First-principles data

formula  space group  system  theory  remark  result  measured
Bi3InS6  R3m  -  DFT-HSE06  -  theoretical direct gap E_g^dir 1.34 eV; theoretical band gap including spin-orbit coupling 0.71 eV  -
Ag2BeSiTe4  I-4  (102) surface, against: CdTe  r²SCAN+rVV10  a learned potential puts a cut that couldn't be used 0.06 J/m² lower  E_vac − E_VBM (semilocal DFT) 5.33 eV; electron affinity (semilocal DFT) 4.08 eV  -
C2 Ta1 Zr1(10-14) slab  R-3m  -  DFT-r2SCAN  -  hydrogen adsorption energy calculated with the r²SCAN functional -0.02 eV; E_ads of OH (r2SCAN) -0.659 eV; r2SCAN adsorption energy of H relative to that of OH 0.64 eV  -
Na2CuF4  P21/c  (10-1) surface  DFT-r2SCAN  -  surface energy γ 0.4 J/m²  -
Ga1 Se1 Tb2  Cmcm  -  DFT-r2SCAN  -  cell volume per atom 24 Å³ per atom  -
C1 F2 N2 Sr2  Cmce  -  the study of doping limits (r²SCAN+rVV10, against HSE06's band edges)  -  depth of the n-type pinning level below the bottom of the conduction band 0.88 eV  -
NiAl2O4  Imma  -  r²SCAN+U  -  E_f -2.7 eV/atom  NiAl2O4 (Fd-3m): formation enthalpy -1921 kJ/mol (298 K, Kubaschewski's thermochemical tables)
Gd1 Ni1 Si2  Cmcm  -  DFT-r2SCAN  -  magnetic moment 0.0 μB/atom  -
Y11FeAl20O48  F222  -  DFT-HSE06  -  theoretical direct gap E_g^dir 3.65 eV  -
Cd1 O5 Zn4  I-4m2  -  HSE06+D3  -  theoretical band gap E_g 1.9 eV  -
La3 Ni2 O7  Cmcm  -  a learned potential, on slabs that it relaxed and DFT didn't  -  area-weighted surface energy of the Wulff shape (MLIP-relaxed slabs, no DFT relaxation) 1.42 J/m²; surface area share of the dominant form in the equilibrium morphology (slabs relaxed by ML potential, not DFT) 35 %; flatness of the equilibrium crystal shape from slabs relaxed with a machine-learning potential rather than DFT 1.01; elongation of the Wulff construction from slabs optimized with a machine learning interatomic potential but not with DFT 1.05; sphericity of the equilibrium crystal shape from slabs relaxed with a machine-learning potential rather than DFT 0.96  -
Al4 La2 O9(121) slab  Pbam  -  DFT-r2SCAN  -  surface energy γ 1.2 J/m²  -
Co3 Fe3 Si2  Pmmm  -  DFT-r2SCAN  -  E_f -0.3 eV/atom  -
K2Mo2O7  P-1  -  DFT-HSE06  -  theoretical direct gap E_g^dir 5.06 eV; calculated density 3.49 g/cm^3; formation energy with respect to competing phases -8 meV/atom  -
AlTa2O6  P42/mnm  -  DFT-HSE06  -  theoretical band gap E_g 1.5 eV  -
Al3 Ga1 N4  Pm  -  evGW0 from r²SCAN  -  evGW0 direct band gap 5.76 eV  Al0.75Ga0.25N (alloy, wurtzite, P63mc): band gap 5.25 eV (film, 300 K, deep-UV photoluminescence)